Simulation summary

WC run on AlN (space group Fm-3m) finished: theoretical smallest valence-to-conduction band gap at the same k-point = 5.646 eV; vs experiment: AlN (F-43m): smallest direct gap = 5.93 eV (film, spectroscopic ellipsometry)
LAK run on Pd (space group Fm-3m), -3% biaxial strain in the (001) plane finished: cell volume per atom = 16.2 Å³/atom; vs experiment: unstrained Pd (Fm-3m): volume = 14.75 Å³/atom (diffraction)
r2SCAN run on Re4S2Se3Te3 (space group P3m1, No. 156) finished: average DOS within approximately ±0.4 eV of the Fermi level = 0.775 states/eV per atom
PBE run on Pb2MgMoO6 (space group I4/m, No. 87), -3% biaxial strain in the (001) plane, other dimensions held finished: mean nearest-neighbour distance = 2.062 Å, distance from molybdenum to the closest atom in its first coordination shell = 1.909 Å, longest Mo–X distance (X = first-shell neighbor) = 1.948 Å
MACE-MPA-0 (machine-learned potential) run on Mn2CoNi2 (space group I4mm) (remark: without LO-TO splitting) finished: highest-frequency Γ mode without LO–TO splitting = 254 1/cm
PBE+D3(BJ) run on In4TeSe2S (space group P3m1, No. 156), -3.6% uniaxial strain along [1-100] finished: strain energy per atom = 6.499 meV/atom, σ_uniaxial (tensile > 0) = -1.912 GPa
r2SCAN+D3(BJ) run on AuAg3In2 (space group P-6m2) finished: theoretical band gap Eg = 0.00 eV
HSE06@PBE run on CdHgZn2S4 (space group P3m1, No. 156), at 6 GPa finished: theoretical band gap Eg = 1.78 eV
PW91 run on MgNi3O4 (space group R-3m, No. 166), at 6 GPa finished: maximum atom-resolved spin moment = 1.333 μ_B
GW (G₀W₀@LDA) run on CsBa2PI2 (space group P-6m2), on the lattice of CsBa2PBr2 finished: theoretical band gap Eg = 1.95 eV
PET-OMAD-S+D3(BJ) (machine-learned potential) run on SbSeI (space group Pnma), +0.5% uniaxial strain along [100] finished: strain energy per atom = 0.080 meV/atom, σ_uniaxial (tensile > 0) = 0.180 GPa
LDA run on CdCl2 (space group R-3m, No. 166) finished: cell volume per atom = 22.8 Å³/atom; vs experiment: volume = 24.94 Å³/atom (diffraction)
PBE+U run on CdCr4O7 (space group C2/c, No. 15) finished: unit-cell parameter a = 13.55 Å, unit-cell edge length b = 9.932 Å, cell parameter along the c axis = 5.299 Å, β (conventional cell) = 105.7 degrees
MACE-MPA-0 (machine-learned potential) run on Pb3HfZr2O9 (space group Cmmm, No. 65) finished: cell volume per atom = 14.8 Å³/atom
PBE run on ZnCdSb2O7 (space group Imma) (remark: doubtful: it includes the strain energy of another functional's geometry) finished: E_form = -1.24 eV per atom
PBE run on Sc3InAlN5 (space group Imm2, No. 44), +0.75% biaxial strain in the (001) plane finished: strain energy per atom = 1.600 meV/atom, mean biaxial stress (tension positive) = 3.210 GPa